Calculated properties

| Formula | Symmetry | System | Method | Remark | ΔE_f [eV/atom] | expt. |
|---|---|---|---|---|---|---|
| ZrSi2Ge3 | I-4m2 | - | SevenNet-l3i5 (machine-learned potential) | - | 0.15 | - |
| TaWC2 | P4/mmm | - | optB86b-vdW | - | -0.23 | - |
| TaTiMoP3 | P3m1 | - | GGA-PBE | doubtful: it includes the strain energy of another functional's geometry | -0.90 | - |
| MgCdHF3 | Cmcm | - | optB88-vdW | - | -2.45 | - |
| Ge2In2O5 | P-3m1 | - | DFT-LDA | doubtful: it includes the strain energy of another functional's geometry | -1.21 | - |
| IrCoNi2Si8 | P2/m | - | GGA-PBE | - | -0.43 | - |
| TiNbAl6 | C2/m | - | PET-MAD-S 1.6 (machine-learned potential) | - | -0.46 | - |
| Dy3Co4Sn4 | Immm | - | GGA-PBE | - | -0.36 | - |
| LuYSc2O6 | Imm2 | - | r2SCAN meta-GGA | - | -3.77 | - |
| grattarolaite (Fe3PO7) | R3m | - | GGA-PBEsol | not the ground state | -1.50 | - |
| Sr2SCl2 | Ibam | - | GGA-PBE | - | -2.23 | - |
| CuTlSn2P4 | I-4 | - | GGA-PBE | doubtful: it includes the strain energy of another functional's geometry | -0.01 | - |
| ZrWAg2S4 | P3m1 | - | PBE+D3(BJ) | - | -0.71 | - |
| Y2Re4SnGeC2 | Amm2 | - | GGA-PBEsol | - | -0.15 | - |
| Ga2PSb | P-4m2 | - | GGA-PBE | - | -0.22 | - |
| ZrWGe | P3m1 | - | GGA-PBE | - | 0.12 | - |
| K4Ga4SSe7 | P3m1 | - | r2SCAN+D3(BJ) | - | -0.16 | - |
| HfGeO4 | Cmmm | - | MACE-MPA-0 (machine-learned potential) | - | -2.68 | - |
| CrTaSe4 | P-6m2 | - | GGA-PBE | doubtful: it includes the strain energy of another functional's geometry | -0.59 | - |
| Pb2ZrHfO6 | P4mm | - | BLYP | - | -2.76 | - |
| MoVAl | I4mm | - | PET-OMat-S (machine-learned potential) | - | -0.20 | - |
| rhombohedral KNbO3 | R3m | started as R3c | DFT-LDA | doubtful: it includes the strain energy of another functional's geometry | -2.94 | KNbO3 (orthorhombic perovskite, Amm2): formation enthalpy -1336 kJ/mol (powder, 298 K, oxide melt solution calorimetry with thermochemical cycle) |
| NbSiC2 | P63mc | - | GGA-PBEsol | - | 0.13 | - |
| NbAg | R-3m | - | GGA-PBE | doubtful: it includes the strain energy of another functional's geometry | 0.28 | - |